Calculated properties

2H-tungsten ditelluride
functional: r2SCAN+rVV10
theoretical band gap: 1.0 eV
measured: WTe2 (1T', 6-layer polytype): band gap = 0.06 eV (quantum spin Hall monolayer on bilayer graphene/6H-SiC, scanning tunneling spectroscopy)

Al2Zr2Hf2Si (space group Cmmm, no. 65)
functional: r2SCAN meta-GGA
theoretical band gap: 0.0 eV

TaCuSr2O6 (space group I4/m, no. 87)
functional: HSE06 hybrid DFT
theoretical band gap: 1.2 eV

V2Ni5O10 (space group C2/m, no. 12)
functional: HSE06 hybrid DFT
theoretical band gap: 1.9 eV

Cr3Fe2O8 (space group C2/m, no. 12)
functional: r2SCAN+U
theoretical band gap: 0.6 eV

Cd13Mg4K2 (space group R3m, no. 160)
functional: r2SCAN meta-GGA
theoretical band gap: 0.0 eV

lutetium molybdate (space group Fmm2, no. 42)
functional: HSE06 hybrid DFT
theoretical band gap: 4.2 eV

KMnAlH7 (space group Cmme)
functional: DFT (PBE)
theoretical band gap: 1.8 eV

Y(CO3)(OH)·H2O (space group Cc, no. 9)
functional: HSE06 hybrid DFT
theoretical band gap: 7.1 eV

Al2Fe2Ba2H13 (space group P1, no. 1)
functional: r2SCAN meta-GGA
theoretical band gap: 0.0 eV

Mg3As2Cl12 (space group Cm)
functional: r2SCAN+rVV10
theoretical band gap: 4.4 eV

OsLiO4 (space group P2/c, no. 13)
functional: HSE06 hybrid DFT
theoretical band gap: 0.0 eV

potassium trimolybdate (space group Fmm2, no. 42)
functional: r2SCAN meta-GGA
theoretical band gap: 1.9 eV

Ni3Ac4O9 (space group I4mm, no. 107)
functional: r2SCAN meta-GGA
theoretical band gap: 0.1 eV

Tc2CrNaO6 (space group Cm, no. 8)
functional: HSE06 hybrid DFT
theoretical band gap: 2.9 eV

Tl2TeBr6 (space group Fm-3m, no. 225)
functional: HSE06 hybrid DFT
theoretical band gap: 2.3 eV
measured: Tl2TeBr6 (P4/mnc): optical gap = 2.06 eV (optical)

Cu2Sr5F12 (space group C2/m, no. 12)
functional: HSE06 hybrid DFT
theoretical band gap: 2.9 eV

beta-diantimony tetroxide
functional: r2SCANh
theoretical band gap: 3.6 eV
measured: SbO2 (Pna21): band gap = 3.26 eV (powder, UV-vis absorption at room temperature)

ZnCd2BaSe4 (space group I-42m, no. 121)
functional: HSE06 hybrid DFT
theoretical band gap: 0.8 eV

Be2B2O5 (space group P21, no. 4), start: r²SCAN
functional: GW (G0W0 from r2SCAN)
theoretical band gap: 11.6 eV

ScLuTm2O6 (space group R3, no. 146)
functional: HSE06 hybrid DFT
remark: 4f levels left out
theoretical band gap: 6.3 eV

ScLiK2P2 (space group P-4m2, no. 115)
functional: r2SCANh
theoretical band gap: 2.5 eV

InTlRb2Br6 (space group Fm-3m, no. 225)
functional: HSE06 hybrid DFT
theoretical band gap: 2.2 eV

PtS2 (space group P21/c)
functional: HSE06 with spin-orbit coupling
theoretical band gap: 2.4 eV
measured: PtS2 (P-3m1): band gap = 0.7 eV (powder, quoted from Hulliger)

IrTeBr (space group C2/m, no. 12)
functional: DD-r2SCANH with spin-orbit coupling
theoretical band gap: 1.7 eV

lithium metaarsenate (space group Fddd, no. 70)
functional: r2SCANh
theoretical band gap: 5.3 eV

VMnKO4 (space group Cmcm, no. 63)
functional: r2SCAN+U
theoretical band gap: 3.1 eV

MgBa2I6 (space group P-3, no. 147)
functional: HSE06 hybrid DFT
theoretical band gap: 4.0 eV

CsYHgSe3 (space group Cmcm)
functional: G0W0 with spin-orbit coupling
theoretical band gap: 2.7 eV
measured: band gap = 2.54 eV (orthorhombic, single crystal, (001) face, measured on (001) crystal face)

K3AgTe5 (space group Amm2)
functional: r2SCAN+rVV10
theoretical band gap: 0.0 eV

CuZrSiAs (space group P4/nmm, no. 129)
functional: r2SCAN meta-GGA
theoretical band gap: 0.0 eV

BaHg2F6 (space group I4/mmm)
functional: DD-r2SCANH with spin-orbit coupling
theoretical band gap: 5.5 eV